Simulation summary

cubic Bi1 Se2 Tl1 (space group Fd-3m, #227) was studied in HSE06, where its calculated least direct gap equals 0.37 eV.
Within HSE06, N (space group P42/mnm) is found to have a calculated least direct gap of 9.39 eV. When N2 (Pa-3) is measured, the optical gap is 8.5 eV (film, 6 K, VUV absorption).
hexagonal Mg1 Na2 Si1 (space group P63/mmc, #194) was studied in r²SCAN+rVV10, where its calculated least direct gap equals 0.52 eV.
Within r²SCAN, orthorhombic Ga2 N4 Sn1 Zn1 (space group Pmn21, #31) is found to have a calculated least direct gap of 1.24 eV.
trigonal Al4 As5 Ga1 (space group P3m1, #156) was studied in HSE06, where its calculated least direct gap equals 2.17 eV and its calculated band gap with spin-orbit coupling equals 2.03 eV.
Within r²SCAN+U+rVV10, orthorhombic Al1 Ga1 Ni1 O4 (space group Imma, #74) is found to have a calculated least direct gap of 2.72 eV and a calculated band gap with spin-orbit coupling of 2.72 eV.
trigonal C6 Cs2 K4 Pd3 (space group P31m, #157) was studied in HSE06, where its calculated least direct gap equals 2.42 eV.
Within HSE06, pyrite-type MgTe2 (space group Pa-3, #205) is found to have a calculated least direct gap of 1.84 eV.